First-principles data

When undoped C (diamond, Fd-3m) is measured, the band gap is 5.5 eV (bulk).
Q: What does DFT (LDA) give for Si substituting for C in C (Fd-3m) (1 in 54)?
A: The theoretical widest band gap in the vicinity of the Fermi level is 3.772 eV and the theoretical energy separation between the highest filled and lowest empty states is 3.772 eV.

Q: What does PBE+D3 give for Sr3AsCl3 (Pm-3m)?
A: The theoretical widest band gap in the vicinity of the Fermi level is 1.855 eV and the theoretical energy separation between the highest filled and lowest empty states is 1.855 eV.

In experiments on AlAs (zincblende, F-43m), the band gap is 2.15 eV (300 K, indirect).
Q: What does PBE0@PBE give for wurtzite aluminum arsenide?
A: The theoretical widest band gap in the vicinity of the Fermi level is 3.123 eV and the theoretical energy separation between the highest filled and lowest empty states is 3.123 eV.

Q: What does DFT-PBE give for ordered In0.4Al0.6Sb (R3m)?
A: The theoretical widest band gap in the vicinity of the Fermi level is 0.319 eV and the theoretical energy separation between the highest filled and lowest empty states is 0.319 eV.

In experiments on unstrained ThO2 (Fm-3m), the optical gap is 6.0 eV (approximate value).
Task: estimate the HSE06+D3(BJ) result for thorium dioxide (I4/mmm) (at a (001) biaxial strain of -2%).
Answer: theoretical widest band gap in the vicinity of the Fermi level 6.117 eV and theoretical energy separation between the highest filled and lowest empty states 6.117 eV

Task: estimate the DFT-HSE06 result for ordered Cd0.375Zn0.625S (P3m1).
Answer: theoretical widest band gap in the vicinity of the Fermi level 2.334 eV and theoretical energy separation between the highest filled and lowest empty states 2.334 eV

Task: estimate the DFT-PBEsol result for a neutral native O interstitial (O_i) in ordered Ge0.25Si0.75O2 (Pmmm) (36-atom supercell).
Answer: theoretical widest band gap in the vicinity of the Fermi level 3.669 eV and theoretical energy separation between the highest filled and lowest empty states 3.669 eV

Task: estimate the PBE+D3(BJ) result for a Bi-for-Se substitution (Bi_Se) (site 1 of 3) in ordered W0.75Mo0.25S1.25Se0.75 (Cm) (substituted fraction x = 1/6) (remark: doubtful: the moment doesn't fit the electron count, so bands are partly filled on this k-mesh).
Answer: theoretical widest band gap in the vicinity of the Fermi level 0.632 eV and theoretical energy separation between the highest filled and lowest empty states 0.000 eV

Task: estimate the MS2 result for Cd substituting for Ga (next to 1 Ga and 3 Te) in a sheet of Ga2TeSe (25% Cd) (remark: doubtful).
Answer: theoretical widest band gap in the vicinity of the Fermi level 0.841 eV

Experiment gives Mo0.5W0.5Se2 (monolayer, P63/mmc) an optical gap of 1.65 eV (monolayer, 12 K, photoluminescence).
Q: What does TPSS give for a neutral Se-on-W antisite in WMoSe4 (P-6m2) (24-atom cell)?
A: The theoretical widest band gap in the vicinity of the Fermi level is 0.338 eV and the theoretical energy separation between the highest filled and lowest empty states is 0.000 eV.

Experiment gives GaP (F-43m) a band gap of 2.26 eV (300 K).
Task: estimate the r2SCAN+D3(BJ) result for gallium phosphide.
Answer: theoretical widest band gap in the vicinity of the Fermi level 1.885 eV and theoretical energy separation between the highest filled and lowest empty states 1.885 eV

As measured, BaZr0.5Ti0.5O3 (alloy, Pm-3m) has a band gap of 3.3 eV (diffuse reflectance).
Task: estimate the DFT-HSE06 result for ordered BaZr0.5Ti0.5O3 (Fm-3m).
Answer: theoretical widest band gap in the vicinity of the Fermi level 3.784 eV and theoretical energy separation between the highest filled and lowest empty states 3.784 eV

Task: estimate the HSE06@PBE result for the neutral O vacancy (V_O) (next to 1 Ge and 2 Sn) in ordered Sn0.5Ge0.25Si0.25O2 (Cmmm) (24-atom supercell).
Answer: theoretical widest band gap in the vicinity of the Fermi level 2.500 eV and theoretical energy separation between the highest filled and lowest empty states 2.500 eV

When undoped GaSe (hexagonal layered, P-6m2) is measured, the band gap is 2.01 eV (300 K, photoluminescence).
Q: What does PBE+D2 give for a Fe-for-Ga substitution (Fe_Ga) (site 2 of 2) in 2H epsilon-gallium selenide (substituted fraction x = 1/16) (remark: doubtful: the moment doesn't fit the electron count, so bands are partly filled on this k-mesh)?
A: The theoretical widest band gap in the vicinity of the Fermi level is 0.381 eV and the theoretical energy separation between the highest filled and lowest empty states is 0.000 eV.

Q: What does DFT-PBE give for Si substituting for Sb in HgSb2O6 (P-31m) (1 in 6)?
A: The theoretical widest band gap in the vicinity of the Fermi level is 0.676 eV and the theoretical energy separation between the highest filled and lowest empty states is 0.000 eV.

Task: estimate the r2SCAN+D3(BJ)-ATM result for a Bi-for-S substitution (Bi_S) (next to 3 Sn) in Hf1 S8 Sn3 (R-3m) (substituted fraction x = 1/32).
Answer: theoretical widest band gap in the vicinity of the Fermi level 0.362 eV and theoretical energy separation between the highest filled and lowest empty states 0.000 eV

Q: What does DFT-r2SCAN give for a Sb-for-Mg substitution (Sb_Mg) (site 2 of 2) in ordered Mg0.6Zn0.4O (R-3m) (substituted fraction x = 1/12) (remark: doubtful)?
A: The theoretical widest band gap in the vicinity of the Fermi level is 1.248 eV.

In the lab, Si3N4 (Fd-3m) shows a band gap of 4.85 eV (powder, soft X-ray emission and absorption).
Q: What does r2SCAN0 give for β-silicon nitride (P6_3/m)?
A: The theoretical widest band gap in the vicinity of the Fermi level is 6.992 eV and the theoretical energy separation between the highest filled and lowest empty states is 6.992 eV.

Q: What does DFT-PBEsol give for Ga3 O6 Sc1 (P-3m1)?
A: The theoretical widest band gap in the vicinity of the Fermi level is 2.049 eV and the theoretical energy separation between the highest filled and lowest empty states is 2.049 eV.

Measurements on undoped BN (hexagonal, P63/mmc) find a band gap of 5.96 eV (indirect).
Task: estimate the PBE+D3 result for C substituting for N in w-BN (P63mc) (1 in 18).
Answer: theoretical widest band gap in the vicinity of the Fermi level 4.745 eV and theoretical energy separation between the highest filled and lowest empty states 0.000 eV

In the lab, BaSe3 (P-421m) shows a band gap of 1.6 eV (powder, optical absorption edge).
Task: estimate the HSE06@PBE result for barium triselenide (P-42_1m).
Answer: theoretical widest band gap in the vicinity of the Fermi level 1.821 eV and theoretical energy separation between the highest filled and lowest empty states 1.821 eV

Task: estimate the PBE+D3 result for an As-for-Te substitution (As_Te) in Ga1 Li5 N2 Te1 (P4/mmm) (substituted fraction x = 1/4).
Answer: theoretical widest band gap in the vicinity of the Fermi level 0.407 eV and theoretical energy separation between the highest filled and lowest empty states 0.000 eV

Task: estimate the PBE0@PBE result for neutral antisite Sn on the Se sublattice (Sn_Se) (next to 3 Sn) in Hf1 S2 Se2 Sn1 (P3m1) (24-atom supercell).
Answer: theoretical widest band gap in the vicinity of the Fermi level 1.339 eV and theoretical energy separation between the highest filled and lowest empty states 1.339 eV

Q: What does DFT-PBE give for neutral antisite S on the Se sublattice (S_Se) (next to 3 Cd and 1 Zn) in ordered Cd0.75Zn0.25S0.5Se0.5 (P3m1) (32-atom supercell)?
A: The theoretical widest band gap in the vicinity of the Fermi level is 0.793 eV and the theoretical energy separation between the highest filled and lowest empty states is 0.793 eV.

Task: estimate the HSE03 result for an O-for-N substitution (O_N) (next to 1 Al and 4 Sc) in Al2 N3 Sc1 (P-3m1) (substituted fraction x = 1/18).
Answer: theoretical widest band gap in the vicinity of the Fermi level 2.552 eV and theoretical energy separation between the highest filled and lowest empty states 0.000 eV

Task: estimate the DFT (LDA) result for Al1 In1 S4 Zn1 (I-4).
Answer: theoretical widest band gap in the vicinity of the Fermi level 2.167 eV and theoretical energy separation between the highest filled and lowest empty states 2.167 eV

When undoped SrTe (Fm-3m) is measured, the smallest direct gap is 3.6 eV (optical spectroscopy).
Task: estimate the HSE06@PBE result for a Hg-for-Sr substitution (Hg_Sr) in B1 strontium telluride (substituted fraction x = 1/16) (remark: doubtful).
Answer: theoretical widest band gap in the vicinity of the Fermi level 1.252 eV

Task: estimate the PBE0 result for the neutral Ge vacancy (V_Ge) (4-fold site) in ordered Ge2.5Si0.5N4 (F-43m) (28-atom supercell).
Answer: theoretical widest band gap in the vicinity of the Fermi level 1.964 eV and theoretical energy separation between the highest filled and lowest empty states 1.629 eV

Q: What does HSE06@PBE give for a Pd-for-Si substitution (Pd_Si) (site 1 of 2) in ordered Hf0.5Zr0.5SiO4 (Cm) (substituted fraction x = 1/6)?
A: The theoretical widest band gap in the vicinity of the Fermi level is 3.507 eV and the theoretical energy separation between the highest filled and lowest empty states is 3.507 eV.

Q: What does HSE06@PBE give for neutral O in an interstitial position (O_i) in ordered Hf0.5Zr0.5S1.5Se0.5 (P3m1) (24-atom supercell)?
A: The theoretical widest band gap in the vicinity of the Fermi level is 1.403 eV and the theoretical energy separation between the highest filled and lowest empty states is 1.403 eV.

Experiment gives undoped Cu3NbSe4 (P-43m) a band gap of 2.13 eV (optical).
Q: What does WC give for a Re-for-Nb substitution (Re_Nb) in sulvanite copper niobium selenide (P-43m) (substituted fraction x = 1/4)?
A: The theoretical widest band gap in the vicinity of the Fermi level is 0.689 eV and the theoretical energy separation between the highest filled and lowest empty states is 0.170 eV.

Experimentally, undoped HfS2 (1T layered, P-3m1) has a band gap of 2.0 eV.
Q: What does HSE06+D3(BJ) give for Ti substituting for Hf in 1T-HfS2 (P-3m1) (1 in 9)?
A: The theoretical widest band gap in the vicinity of the Fermi level is 1.416 eV and the theoretical energy separation between the highest filled and lowest empty states is 1.416 eV.